Calculated properties

crystal, symmetry, functional, remark, average volume per atom [Å^3/atom], measured
K2Sr2STe2, Immm, HSE06, -, 37.0, -
Al4ScY3, P4/mmm, r²SCAN, -, 22.3, -
BiYIr4O12, C2/m, HISS, -, 12.5, -
PdPtSrO6, P312, r²SCAN, -, 14.0, -
Hg6CdSeTe2S4, Cm, PBEsol, -, 28.1, -
CuAg2Co2, C2/m, EAM (force field), -, 13.9, -
Mo3Ta4, C2/m, PBEsol, -, 16.5, -
BeZn2Te2Se, Cm, r²SCAN, -, 24.7, -
Bi3Sb3Te8, C2/m, PBEsol, -, 33.5, -
Pd2Sc3, P4/mmm, PBEsol, -, 18.7, -
ZrTe2, R-3m, rVV10, -, 32.4, -
Cu5Pt7, C2/m, PET-OMat-S (machine-learned potential), -, 14.2, -
Fe3Ru6TiHf2C3, C2/m, PET-OMat-S (machine-learned potential), -, 12.6, -
Zn6AuCuIr4, C2/m, HSE06, -, 13.8, -
TlCl, Fm-3m, PET-MAD-S 1.6 (machine-learned potential), -, 33.4, TlCl (Pm-3m): volume = 29.68 Å³/atom (diffraction)
Zn3Sr2Ba2F14, P3, PBEsol, -, 14.2, -
La8P4Se3, C2/m, r²SCAN+D4, -, 29.4, -
Bi4PdNi3Zr4, Fmm2, r²SCAN+D3(BJ), -, 22.5, -
Zn2Nb8C4AsP, Imm2, r²SCAN, -, 14.3, -
ordered Hf1.5Ti0.5N2Se, Cm, r²SCAN, -, 14.5, -
W3V, Immm, PET-OMAD-S (machine-learned potential), -, 15.0, -
HfSnO4, Pnc2, r²SCAN, -, 12.0, -
Zr6CuGa2, P-62m, PET-OMat-S (machine-learned potential), doubtful: it relaxed to a cell whose proportions differ from the given one's by over 8%, 20.3, -
MnMgSe2, P-4m2, r²SCAN, -, 26.0, -